Experiment gives unstrained Cd0.5Zn0.5Se (alloy, F-43m) a band gap of 2.1 eV (experimental value quoted from Adachi's 2009 compilation). According to HSE06 hybrid DFT, ordered Cd₀.₅Zn₀.₅Se (space group R3m, #160) (under biaxial strain of +2% in the (0001) plane, other dimensions fixed) has a calculated Eg of 1.62 eV.

According to evGW0@PBEsol, Ga4C3 (space group R-3m) (+1.6% biaxial strain in the (0001) plane) has a calculated Eg of 1.06 eV.

According to HSE06 hybrid DFT, Ba₃Sn₂O₇ (space group Cmmm, #65) has a calculated Eg of 3.43 eV.

At the HSE06 hybrid DFT level, Ga₄Al₂P₃As₃ (space group P4̄m2, #115) shows a calculated Eg of 1.92 eV.